Calculated properties

Q: What does QSGW with the vertex give for β-gallium oxide (r²SCAN-relaxed geometry)?
A: The theoretical band gap is 5.8 eV.
Experimentally, it has a band gap of 4.8 eV (approximate).

Q: What does r²SCAN0 give for α-strontium metasilicate?
A: The lattice constant a is 12.293 Å, the lattice constant b is 7.124 Å, the lattice constant c is 10.845 Å and the cell angle β is 111.60 degrees.
In the lab, it shows a = 12.305, b = 7.129, c = 10.861 Å (single crystal, single-crystal diffraction, on the paper's own axes).

Task: estimate the HSE06 hybrid DFT result for layered monoclinic germanium disulfide.
Answer: lattice constant a 6.816 Å, lattice constant b 16.416 Å, lattice constant c 13.051 Å and cell angle β 92.35 degrees
Experiment gives GeS2 (P21/c) a = 6.695, b = 16.037, c = 11.423 Å (monoclinic layered, single crystal, 300 K, single-crystal X-ray diffraction, on the paper's own axes).

Q: What does AM05 give for CrB-type HfPt?
A: The energy of formation is -1.1 eV per atom.
Experiment gives it a formation enthalpy of -226 kJ/mol (experimental value quoted from Gachon et al.).

Q: What does optB86b-vdW give for Eu3S4 (europium(II,III) sulfide) in I-43d?
A: The lattice constant a is 8.493 Å.
When Eu3S4 (I-43d) is measured, a = 8.314 Å (diffraction).

Task: estimate the B3LYP result for beta-pyrochlore RbOs2O6.
Answer: theoretical band gap 0.0 eV
Measurements on it find a band gap of 0 eV (a metal, no gap).

Q: What does r²SCAN+D3 give for Co2TiSi in Fm-3m?
A: The volume is 11 Å³ per atom.

Q: What does GGA-PBEsol give for rock-salt terbium nitride?
A: The elastic constant C33 is 364 GPa, the elastic constant C44 is 120 GPa and the elastic constant C66 is 120 GPa.